DFT results

Q: What does PET-OMAD-S (machine-learned potential) give for Ti2TaCu6 (P6/mmm)?
A: The average volume per atom is 13.0 Å³ per atom.

Q: What does GGA-PBEsol give for Sn6Ge3Si5 (R3m)?
A: The average volume per atom is 26.5 Å³ per atom.

Q: What does MACE-MPA-0 (machine-learned potential) give for TaCo4 (I4/m) (remark: doubtful: it relaxed to a cell whose proportions differ from the given one's by over 8%)?
A: The average volume per atom is 12.0 Å³ per atom.

Task: estimate the DFT-LDA result for Cu2CdGeTe4 (I-42m) (+2.4% (001) biaxial strain).
Answer: average volume per atom 27.7 Å³ per atom

Q: What does MACE-MPA-0 (machine-learned potential) give for CdZnSi2O6 (P3m1)?
A: The average volume per atom is 10.6 Å³ per atom.

Task: estimate the HSE06 hybrid DFT result for K2PbTa2O7 (I4/mmm).
Answer: average volume per atom 14.5 Å³ per atom

Task: estimate the r2SCAN meta-GGA result for PtAgRu6 (P2/m).
Answer: average volume per atom 14.2 Å³ per atom

As measured, C14H10N2 (P21/c) has a volume of 9.51 Å³/atom (296 K, diffraction).
Task: estimate the r2SCAN+D3(BJ)-ATM result for C14H10N2 (P2_1/c).
Answer: average volume per atom 9.1 Å³ per atom